First-principles data

Formula; Symmetry; Functional; Remark; Result; experimental value
Mn4CoB2P; I4/mcm; DFT (r2SCAN); -; "maximum local magnetic moment 2.70 μ_B; saturation magnetic polarisation Js 1.76 T; magnitude of the spin polarization at the Fermi level 32 %; ferromagnetic stabilization energy relative to the lowest competing magnetic order 58 meV per magnetic atom"; -
Li2Eu2BiSb; P2_1/m; DFT (r2SCAN); -; "maximum local magnetic moment 6.92 μ_B; saturation magnetic polarisation Js 1.01 T; magnitude of the spin polarization at the Fermi level 100 %; ferromagnetic stabilization energy relative to the lowest competing magnetic order 3 meV per magnetic atom"; -
Li2V5O12; P1; r2SCAN+U; the magnetic order is undecided; "maximum local magnetic moment 0.76 μ_B; saturation magnetic polarisation Js 0.13 T; ferromagnetic stabilization energy relative to the lowest competing magnetic order 0.0 meV per magnetic atom"; -
Li3MoCl6; Cm; DFT (r2SCAN); -; "maximum local magnetic moment 1.80 μ_B; saturation magnetic polarisation Js 0.00 T; ferromagnetic stabilization energy relative to the lowest competing magnetic order -529 meV per magnetic atom"; -
Mg2MnO3; I4/mmm; r2SCAN+U; -; "maximum local magnetic moment 4.18 μ_B; saturation magnetic polarisation Js 0.00 T; ferromagnetic stabilization energy relative to the lowest competing magnetic order -61 meV per magnetic atom"; -
Ni3V2S6; C2/m; DFT (r2SCAN); -; "maximum local magnetic moment 1.95 μ_B; saturation magnetic polarisation Js 0.00 T; magnitude of the spin polarization at the Fermi level 0.0 %; ferromagnetic stabilization energy relative to the lowest competing magnetic order -135 meV per magnetic atom"; -
CoPd2F6; P42/mnm; r2SCAN+U; -; "maximum local magnetic moment 2.61 μ_B; saturation magnetic polarisation Js 0.00 T; ferromagnetic stabilization energy relative to the lowest competing magnetic order -56 meV per magnetic atom"; -
CoVO3; R-3; r2SCAN+rVV10; -; "maximum local magnetic moment 2.43 μ_B; saturation magnetic polarisation Js 0.00 T"; -
tetragonal Ba2YCu3O6; P4/mmm; DFT (r2SCAN); -; "maximum local magnetic moment 0.50 μ_B; saturation magnetic polarisation Js 0.00 T; ferromagnetic stabilization energy relative to the lowest competing magnetic order -62 meV per magnetic atom"; ordered moment = 0.66 μB (powder, for Cu, neutron diffraction)
Cs7Fe4Te8; Cmm2; DFT (PBE); -; "maximum local magnetic moment 3.00 μ_B; saturation magnetic polarisation Js 0.01 T; ferromagnetic stabilization energy relative to the lowest competing magnetic order -42 meV per magnetic atom"; -
Mn2FeTiO6; P1; r2SCAN+U; -; "maximum local magnetic moment 4.10 μ_B; ferromagnetic stabilization energy relative to the lowest competing magnetic order -71 meV per magnetic atom"; -
Cu2Cd3O4Cl2; I4/mmm; DFT (r2SCAN); -; "maximum local magnetic moment 0.50 μ_B; saturation magnetic polarisation Js 0.00 T; ferromagnetic stabilization energy relative to the lowest competing magnetic order -77 meV per magnetic atom"; -
MnFeP; Pm; DFT (r2SCAN); -; "maximum local magnetic moment 2.70 μ_B; saturation magnetic polarisation Js 0.00 T; magnitude of the spin polarization at the Fermi level 0.0 %; ferromagnetic stabilization energy relative to the lowest competing magnetic order -12 meV per magnetic atom"; MnFeP (Pnma): ordered moment = 2.6 μB (for Mn)
KMnRuBr6; P312; r2SCAN+U+rVV10; the magnetic order is undecided; "maximum local magnetic moment 4.53 μ_B; saturation magnetic polarisation Js 0.17 T; ferromagnetic stabilization energy relative to the lowest competing magnetic order 0.0 meV per magnetic atom"; -
BaLaNiRuO6; Cm; r2SCAN+U; -; "maximum local magnetic moment 1.68 μ_B; saturation magnetic polarisation Js 0.00 T; ferromagnetic stabilization energy relative to the lowest competing magnetic order -16.1 meV per magnetic atom"; -
Rb2FeVO5; P21; DFT (r2SCAN); -; "maximum local magnetic moment 3.52 μ_B; saturation magnetic polarisation Js 0.00 T; ferromagnetic stabilization energy relative to the lowest competing magnetic order -291.7 meV per magnetic atom"; -